DFT results

At the DFT-r2SCAN level, rhombohedral Ga4Ni5 (R-3) (spin-restricted) shows a K_0 of 178 GPa.

According to DFT-r2SCAN, trigonal Mg2P2Zn (P-3m1) has an average volume per atom of 18.3 A^3/atom.

At the r2SCAN+rVV10 level, PaCBr (P4/nmm) shows a ΔH_f of -1.12 eV/atom.

According to r2SCAN+rVV10, monoclinic GaRbSb2 (Cc) has an average volume per atom of 35.0 A^3/atom.

According to a test of r2SCAN+U's magnetic order (no splitting calculated), Pr2NiZrO6 (P21/c) has an average altermagnetic splitting ⟨ΔE⟩ from HSE06 of 0.000 eV.

According to DFT-r2SCAN, CsCu2ClF5 (Cc) has a net magnetization of 0.00 Bohr magnetons per atom.

According to DFT-PBE, hexagonal antiperovskite caesium auride oxide has an average volume per atom of 40.9 A^3/atom. Experimentally, it has a volume of 37.49 Å³/atom (diffraction).

According to r2SCAN+rVV10, SrCaO2 (Fd-3m) has a net magnetization of 0.00 Bohr magnetons per atom.

At the DFT-r2SCAN level, tetragonal Mn3Si (trimanganese silicide) (I4/mmm) shows a K_0 of 151 GPa.

According to DFT-HSE06, ZrSn2S6 (P-31m) has a calculated minimum direct energy gap of 1.64 eV.

At the DFT-HSE06 level, orthorhombic CaNaO4V (Cmcm) shows a calculated VBM–CBM gap of 5.32 eV.

According to DFT-r2SCAN, CoGa4 (Im-3m) has a net magnetization of 0.21 Bohr magnetons per atom.

According to r2SCAN+U, GaMoF6 (R-3) has a ΔH_f of -2.86 eV/atom.

At the DFT-r2SCAN level, orthorhombic MnTiV (Cmcm) shows a site magnetic moment (max.) of 2.41 Bohr magnetons, a magnetization of 0.09 T and an abs((N_↑ − N_↓)/(N_↑ + N_↓)) at E_F of 6 %.

At the r2SCAN+U level, triclinic LiMn2O8P2 (P1) shows a net magnetization of 0.69 Bohr magnetons per atom.

According to DFT-r2SCAN, ZnFeO3 (P-1) has a ΔH_f of -1.47 eV/atom.